[r2SCAN+rVV10] Mo₈Hg₃Se₁₆ (space group #166): formation energy per atom = -0.65 eV atom⁻¹
[r2SCAN+U] Zn₃Cu₂O₅ (space group #119): formation energy per atom = -1.31 eV atom⁻¹
[HSE06] Na12Li4In4GeTe12 (space group I23): formation energy per atom = -0.84 eV atom⁻¹
[HSE06] Ta₅Bi₃K₈O₂₄ (space group #146): formation energy per atom = -2.09 eV atom⁻¹
[r2SCAN] Ni2GeSi (space group P21/m): formation energy per atom = -0.36 eV atom⁻¹
[r2SCANh] GaSi₄As (space group #19): formation energy per atom = 0.01 eV atom⁻¹
[r2SCAN] hexagonal MoTe₂: formation energy per atom = -0.30 eV atom⁻¹; vs lab value: MoTe2 (P21/m): formation enthalpy = -84 kJ/mol (powder, 298.15 K, quoted from O'Hare and Hope)
[r2SCAN] KTaB₂O₆ (space group #167), no spin: formation energy per atom = -2.77 eV atom⁻¹
[r2SCAN+rVV10] Ru2VIn (space group Fm-3m): formation energy per atom = -0.23 eV atom⁻¹
[r2SCAN+U] Fe₂Ba₂SiO₇ (space group #35): formation energy per atom = -2.64 eV atom⁻¹
[r2SCAN+rVV10] Be₈BaAs₂P₄ (space group #71): formation energy per atom = -0.45 eV atom⁻¹
[r2SCAN] LaCa₄O₅ (space group #87): formation energy per atom = -3.10 eV atom⁻¹
[HSE06] Zn2SnSiAs4 (space group I-4): formation energy per atom = -0.26 eV atom⁻¹
[r2SCAN] AlTi₄SiN₂ (space group #38): formation energy per atom = -1.21 eV atom⁻¹
[r2SCAN] Zn₄PdNi₃ (space group #123): formation energy per atom = -0.33 eV atom⁻¹
[r2SCAN+rVV10] Pd₂BaRa₇Te₂ (space group #164): formation energy per atom = -0.81 eV atom⁻¹